Computed values

Formula; Space group; Case; Theory; Remark; Cell volume per atom [Å³/atom]; measured
MoRe6Co; P-6m2; +2% biaxial strain in the (11-20) plane; GGA-PBEsol; -; 14.5; -
Ge₃Si; R3̄m, rhombohedral; +1.5% biaxial strain in the (0001) plane; Tersoff (force field); -; 22.5; -
sanmartinite (O₄WZn); -; -1.5% uniaxial strain along [100]; MACE-MPA-0 (machine-learned potential); -; 11.5; unstrained O4WZn (P2/c): volume = 11.03 Å³/atom (diffraction)
AgBr₄Cu₃; P4̄3m, cubic; +2% biaxial strain in the (001) plane; GFN1-xTB (tight binding); -; 26.3; -
NbSi3C2Ge2; P3m1; at 15 GPa; GGA-PBEsol; -; 13.0; -
orthorhombic GePt; -; -; LDA; -; 15.8; volume = 16.08 Å³/atom (diffraction)
Au₃Pd₂Pt₂Rh; P2/m, monoclinic; -3% biaxial strain in the (001) plane; PET-OMat-S (machine-learned potential); -; 15.7; -
gamma-HZr; -; at 12 GPa; LDA; -; 11.4; HZr (P42/mmc) at ambient pressure: volume = 13.01 Å³/atom (diffraction)
Se₅Te₄; P1, triclinic; +0.75% biaxial strain in the (100) plane; GGA-PBEsol; -; 27.8; -
A7 Sb; -; +2.25% biaxial strain in the (0001) plane; LDA; -; 29.5; unstrained Sb (R-3m): volume = 30.14 Å³/atom (diffraction)
MoO₆W; P4/nmm, tetragonal; -; PET-MAD-S 1.6 (machine-learned potential); -; 14.1; -
ZnSe; P63/mmc; -; PBE+D3; -; 19.0; ZnSe (F-43m): volume = 22.76 Å³/atom (diffraction)
Mo₂S₃Se; Pmm2, orthorhombic; -; GFN1-xTB (tight binding); doubtful: it relaxed to a cell whose proportions differ from the given one's by over 8%; 18.5; -
Mg₄Se₄SnTe; R3m, rhombohedral; -; GGA-PBEsol; -; 23.0; -
AlAsBaF₂O₃; P6̄2c, hexagonal; -; SevenNet-l3i5 (machine-learned potential); -; 14.6; -
HfO₃Sr; R3m, rhombohedral; -; SevenNet-l3i5 (machine-learned potential); -; 14.2; -
HfO₈Ti₃; P2, monoclinic; +2.25% biaxial strain in the (001) plane; GFN1-xTB (tight binding); -; 9.9; -
Mo2Se3Te; P3m1; P3m1 order with 24% unlike pairs; LDA; -; 20.9; -
Cs2PbSnI6; P4/m; at 6 GPa; LDA; -; 36.6; -
CO₈Si₃; C2/m, monoclinic; -; revTPSS; -; 7.7; -
GeSi₅; P3m1, trigonal; -; GGA-PBE; -; 20.9; -
B₄Co₈Er₃Mn₃; P6/mmm, hexagonal; -; GGA-PBE; -; 12.0; -
InO₃Sc; R32, rhombohedral; -; LDA; -; 11.9; -
CGe₂Si₃; Imm2, orthorhombic; -1% uniaxial strain along [010]; GGA-PBE; -; 17.3; -
TaBGe2; P3m1; -; LDA; -; 16.3; -
CsTlHBr; P4mm; -; PET-MAD-S 1.6 (machine-learned potential); -; 37.2; -
Bi₂Te₃; R3̄m, rhombohedral; -1.5% biaxial strain in the (0001) plane; PBE+D3(BJ); -; 33.0; unstrained Bi2Te3 (R-3m): volume = 33.95 Å³/atom (diffraction)
HfS₄W; P6̄m2, hexagonal; -; rev-vdW-DF2; -; 19.8; -
Hf₂O₁₂Si₂SnZr; C2, monoclinic; -1% uniaxial strain along [010]; LDA; -; 19.9; -
NbN; Fm-3m; -; optB88-vdW; -; 10.9; volume = 10.50 Å³/atom (diffraction)
CdCl₄Ni; I4̄, tetragonal; -; GGA-PBEsol; -; 26.5; -
Al₂In₃P₅; R3m, rhombohedral; -; GGA-PBE; -; 24.1; -